First-principles data

Y4Si3Ge (space group Cm) was studied in PET-OMat-S (machine-learned potential), where its heat of formation equals -0.86 eV atom⁻¹.

Within DFT (PBEsol), O2Sc4SeSn (space group P-6m2) is found to have a heat of formation of -2.05 eV atom⁻¹.

Ag2BGaO4 (space group I-4) was studied in DFT (PBEsol), where its heat of formation equals -1.34 eV atom⁻¹.

CaO3Zr (space group R-3c) was studied in HSE06 hybrid DFT, where its heat of formation equals -3.44 eV atom⁻¹. When CaO3Zr (Pnma) is measured, the formation enthalpy is -1776 kJ/mol, or -3.682 eV/atom (powder, 298.15 K, hydrofluoric acid solution calorimetry).

Within AM05, Cl5Cs2Ga (space group I4mm) is found to have a heat of formation of -1.58 eV atom⁻¹.

As2CrHf (space group P-3m1) was studied in DFT (PBEsol), where its heat of formation equals -0.59 eV atom⁻¹.

Ba2LuNbO6 (space group Fm-3m) was studied in BEEF-vdW, where its heat of formation equals -3.21 eV atom⁻¹.

Within WC, ClF3PdRb2 (space group Amm2) is found to have a heat of formation of -1.95 eV atom⁻¹.

As2HfZn (space group R-3m) was studied in BEEF-vdW, where its heat of formation equals -0.35 eV atom⁻¹.

Within SevenNet-l3i5 (machine-learned potential), CdGa2Se2Te2 (space group C2) is found to have a heat of formation of -0.50 eV atom⁻¹.

Within vdW-DF-cx, Bi2O2S (space group P-3m1) is found to have a heat of formation of -1.10 eV atom⁻¹.

BaRu2Sn2 (space group I4/mmm) was studied in SevenNet-l3i5 (machine-learned potential), where its heat of formation equals -0.22 eV atom⁻¹.